Simulation summary

MgNiSiO4 [Imma] was studied in r2SCAN+U, where its shear modulus μ equals 120 GPa and its elastic modulus equals 301 GPa.
ThW2Si2C(001) surface [P4/mmm] was studied in RPBE, where its energy of hydrogen adsorption with the revised Perdew–Burke–Ernzerhof (RPBE) functional equals -0.24 eV.
Ti3Co5 [Cmmm] was studied in r2SCAN meta-GGA, where its shear modulus μ equals 81 GPa and its elastic modulus equals 210 GPa.
Ca2TaMoO6 [P21/m] was studied in r2SCAN+U+rVV10, where its bulk elastic modulus equals 176 GPa.
Within HSE06 hybrid DFT, SrZrSe3 [Pnma] is found to have a calculated minimum direct band gap of 0.75 eV.
Within r2SCAN+rVV10, Nb3WSe8 [P63/mmc] is found to have a volumetric mass density of 7.00 g/cm³, an E_compound − E_competing phases of 14 meV atom⁻¹, an atomisation energy per atom of 5.07 eV per atom and a density of states at the Fermi energy of 0.46 per eV per atom.
The (101) surface of MoGe2 [Pnma] was studied in RPBE, where its vacuum work function equals 4.3 eV.
Within r2SCAN meta-GGA, La2AgSi3(111) surface [Fmmm] is found to have a r²SCAN adsorption energy E_ads of molecularly adsorbed N2 of -0.73 eV.
Within GW (G0W0@r2SCAN), spinel Y2CdSe4 (start: r²SCAN) is found to have a calculated band gap Eg of 2.0 eV.
Sr6Ge2O [P21/c] was studied in r2SCAN+rVV10, where its bulk elastic modulus equals 30 GPa.
Within r2SCAN, against HSE06's band edges, the point defect F_i in B1 ZnO is found to have a donor CTL below the CB minimum of 0.56 eV, an acceptor transition level relative to the valence band maximum of 2.17 eV and a deepest defect level measured from the nearest band edge of 0.56 eV.
Within r2SCAN meta-GGA, PrTcAl [Imma] (remark: 4f moments left out) is found to have a net spin moment of 0.0 μB per atom.
CaPd2Si2 [I4/mmm] was studied in r2SCAN meta-GGA, where its bulk elastic modulus equals 115 GPa.
Within r2SCAN+rVV10, CaAs [P-62m] is found to have a volume per atom of 26 Å3/atom. When it is measured, the volume is 26.39 Å³/atom (diffraction).
Ni2V4O9 [P-3c1] was studied in r2SCAN+rVV10, where its net spin moment equals 0.1 μB per atom.
Rb2MgGeTe4 [I-42m] was studied in r2SCAN meta-GGA, where its volume per atom equals 36 Å3/atom.
Within r2SCANh, Hf8Si(CN2)3N10 [P-3m1] is found to have a calculated electronic band gap Eg with SOC included of 2.21 eV, a volumetric mass density of 8.08 g/cm³ and an E_compound − E_competing phases of 165 meV atom⁻¹.
CrSn7O16 [C2] was studied in r2SCANh (remark: the magnetic order is undecided), where its net spin moment equals 0.1 μB per atom.
Within the study of doping limits (r2SCAN, against HSE06's band edges), CuMgInTe3 [I-42d] is found to have a p-type Fermi-level pinning energy above the valence-band maximum of 0.35 eV, an n-type doping limit below the conduction band minimum of 0.37 eV and a larger of the doping-limit offsets EC − E_lim(n) and E_lim(p) − EV of 0.37 eV.
Zr2Co [I4/mcm] was studied in DFT (PBEsol), where its bulk elastic modulus equals 124 GPa. As measured, it has a bulk modulus of 100 GPa (tetragonal CuAl2-type, 303 K, high-pressure synchrotron XRD).
dolomite-type MgCd(CO3)2 [R-3] was studied in r2SCAN+rVV10, where its formation energy per atom equals -1.9 eV per atom.
Within DFT (PBEsol), GaSiSe [R-3m] is found to have a volumetric mass density of 4.20 g/cm³ and an E_compound − E_competing phases of 6 meV atom⁻¹.
Within r2SCAN meta-GGA, the (102) surface of ScTiN2 [P4/mmm] is found to have a γ_surf of 2.5 J m-2.
ErTaC2 [R-3m] was studied in r2SCAN meta-GGA, where its volume per atom equals 13 Å3/atom.